HfTiO4 (I-4m2) (-1.6% biaxial strain in the (001) plane) was studied in DFT (PBEsol), where its calculated smallest direct gap equals 2.638 eV.
Measurements on YTaO4 (C2/c) find a band gap of 5.0 eV (transmittance). Within GW (G₀W₀@PBE), YTaO4 (P-4m2, no. 115) is found to have a calculated smallest direct gap of 4.006 eV.
Within revPBE+D3(BJ), RbKO (P4/nmm, no. 129) is found to have a calculated smallest direct gap of 1.536 eV.
spinel CdIn2O4 (Fd-3m, no. 227) was studied in GLLB-SC, where its calculated smallest direct gap equals 2.656 eV.